As measured, unstrained CuAlS2 (I-42d) has a volume of 18.57 Å³/atom (diffraction). r2SCAN meta-GGA gives copper aluminium disulphide (No. 194) (+1.2% uniaxial strain along [11-20]) an atomic volume of 18.6 Å^3/atom. PET-MAD-S 1.6 (machine-learned potential) gives Cd4Zn4S5Se3 (No. 156) a formation energy from the elements of -0.85 eV/atom. r2SCAN meta-GGA predicts that LiAg4Br5 (No. 87) (remark: without LO-TO splitting) has a highest phonon wavenumber at q = 0 (without LO–TO splitting) of 179 cm⁻¹. PET-OMat-S (machine-learned potential) predicts that SrAgCuGe2 (No. 119) has an atomic volume of 20.5 Å^3/atom. DFT (PBEsol) predicts that Pb5S2Se3 (I4/mmm) (remark: doubtful: the gap is so narrow that the bands may be inverted) has an average electron effective mass of 0.11 m_e. HSE06 hybrid DFT predicts that SnSi2Ge2 (Cm) has a calculated minimum vertical band gap of 1.030 eV. r2SCAN meta-GGA gives Al3P2Bi (No. 115) a formation energy from the elements of -0.41 eV/atom. SevenNet-l3i5 (machine-learned potential) predicts that NaBSiS4 (I-4) has a formation energy from the elements of -0.68 eV/atom. DFT (PBEsol) predicts that MgCdZn2S4 (I-42m) (+1.5% uniaxial strain along [110], other dimensions held) has a low-frequency dielectric constant of 8.8. Experimentally, WMoS4 (alloy, P63/mmc) has a smallest direct gap of 1.85 eV (photoluminescence). rVV10 gives WMoS4 (Amm2) a calculated minimum vertical band gap of 1.552 eV. DFT (PBEsol) predicts that Ag2CdSiSe4 (No. 121) (remark: without LO-TO splitting) has a highest phonon wavenumber at q = 0 (without LO–TO splitting) of 399 cm⁻¹. HSE06 hybrid DFT predicts that KLi2F3 (No. 139) has a calculated bandgap of 9.12 eV.